Calculated properties

Compound  Space group  System  Theory  Remark  Result  experiment
C15 Zn₂Hf  -  -  GGA-PBEsol  -  volume 15.8 Å³ per atom  volume = 16.34 Å³/atom (diffraction)
cubic CdF₂  -  -  PET-OMat-S (machine-learned potential)  -  volume 13.8 Å³ per atom  volume = 13.03 Å³/atom (diffraction)
ordered Sr₀.₅Ca₀.₅Hf₀.₅Zr₀.₅O₃  F4̄3m, No. 216  -  HSE  -  computed smallest direct gap 5.068 eV  -
SbVSe₄  P6̄m2, No. 187  -0.5% uniaxial strain parallel to [112̄0]  LDA  -  magnetic moment 0.14 μB per atom  -
ordered CdS₀.₅Se₀.₅  I2₁2₁2₁, No. 24  -2% (001) biaxial strain  r²SCAN  -  lattice constant a 5.890 Å; lattice constant b 5.891 Å; lattice constant c 24.71 Å; density 5.203 g/cm³; mean distance to the nearest neighbour 2.567 Å; shortest distance from S to its first shell of neighbours 2.543 Å  -
PbCdSSe  R3m, No. 160  -  PBE+rVV10L  -  hole mass (harmonic mean over directions) 0.776 m_e  -
ordered Ge₁.₅Si₁.₅N₄  P6̄, No. 174  -2% (0001) biaxial strain  PET-OMat-S (machine-learned potential)  -  volume 11.2 Å³ per atom  -
C15 V₂Zr  Fd3̄m, No. 227  -  GGA-PBEsol  -  density of states within about 0.2 eV of the Fermi level 1.920 states/eV per atom  -
HfTaZr₂Si₄ (hafnium tantalum zirconium silicide)  Pmmm, No. 47  -  GGA-PBE  doubtful: it includes the strain energy of another functional's geometry  formation energy -0.44 eV per atom  -
Ga2NSb  P3m1  -  AM05  -  density of states within about 0.2 eV of the Fermi level 0.343 states/eV per atom; mean Fermi velocity 5.503 10⁵ m/s  -
ordered Al₀.₅In₀.₂₅Ga₀.₂₅Te₀.₂₅Se₀.₇₅  -  two-dimensional (2D) nanosheet, in-plane εxx = εyy = -2%  PBE0@PBE  doubtful  electron affinity 3.30 eV  -
Sr₂TiNbO₆ (strontium titanium niobium oxide)  P4/mmm, No. 123  -  MACE-MPA-0 (machine-learned potential)  -  volume 13.0 Å³ per atom  -
PbHfO₃ (lead hafnium oxide)  Amm2, No. 38  -1.2% (100) biaxial strain  r²SCAN  -  computed band gap 3.13 eV  unstrained PbHfO3 (perovskite, Pbam): band gap = 3.4 eV (optical measurement)
ordered Sc₀.₅Ga₀.₅N  R3̄m, No. 166  +1% (101̄0) biaxial strain  GGA-PBE  -  energy relative to the unstrained cell 2.094 meV/atom; mean in-plane stress, positive in tension 3.162 GPa  -
ErGa2  P6/mmm  -  LDA  -  magnetic moment 0.79 μB per atom  -
CsCuCl₃ (cesium copper chloride)  P6₃/mmc, No. 194  -  GGA-PBEsol  -  density of states within about 0.2 eV of the Fermi level 0.754 states/eV per atom; spin polarisation near the Fermi level -88.11 %; largest spin moment on one atom 0.536 μB  CsCuCl3 (hexagonal, P6122): ordered moment = 0.58 μB (for Cu, 4.2 K)
Zn2GeHfO6  R3  -0.8% biaxial strain in the (0001) plane  GGA-PBEsol  -  lattice constant a 5.132 Å; lattice constant c 13.88 Å; density 7.519 g/cm³; mean distance to the nearest neighbour 1.945 Å; shortest distance from Zn to its first shell of neighbours 1.995 Å; longest distance from Zn to its first shell of neighbours 2.237 Å  -
AgGaTe₂ (silver gallium telluride)  I4̄2d, No. 122  -  PET-OMat-S (machine-learned potential)  -  volume 31.7 Å³ per atom  volume = 29.51 Å³/atom (diffraction)
InTe  Fm-3m  -2.4% biaxial strain in the (001) plane  GGA-PBEsol  -  volume 28.4 Å³ per atom  unstrained InTe (Fm-3m): volume = 29.22 Å³/atom (diffraction)
ordered Mg₀.₂₅Cd₀.₂₅Zn₀.₅O  P3m1, No. 156  P3m1 configuration, 20% heteroatomic pairs  GGA-PBEsol  -  density 5.344 g/cm³; mean distance to the nearest neighbour 1.991 Å; lattice constant a 3.312 Å; lattice constant c 21.69 Å  -
Ge  -  -  GFN1-xTB (tight binding)  -  volume 24.4 Å³ per atom  volume = 22.64 Å³/atom (298 K, diffraction)
SnSi₂O₆  C2, No. 5  at 3 GPa  GGA-PBE  -  volume 13.6 Å³ per atom  -
ordered W₀.₅Mo₀.₅Se₁.₅Te₀.₅  -  two-dimensional (2D) nanosheet, uniaxial ε = -0.75% along the shortest lattice translation  HSE06@PBE  doubtful  electron affinity 3.50 eV  -
GaIn4P4As  R3m  -  r²SCAN  -  electron effective mass 0.08 electron masses  -